DFT results

PET-OMat-S (machine-learned potential) gives Cu3Al (Pmmn) (+0.5% biaxial strain in the (010) plane) a volume of 12 Å³/atom.
PBEsol gives trigonal AlGaN2 (#156) a Θ_D (elastic) of 725.9 K.
When unstrained BaZrO3 (Pm-3m) is measured, the volume is 14.73 Å³/atom (diffraction). rigid-ion Morse (force field) predicts that cubic barium zirconate (#221) (uniaxial strain ε = -2.4% along [110]) has a volume of 15 Å³/atom.
GFN1-xTB (tight binding) predicts that orthorhombic Al4P2AsSb (#25) (uniaxial strain ε = -2% along [010]) has a minimum optical phonon frequency ω_min at the Γ point (imaginary modes negative) of 12.66 cm^-1.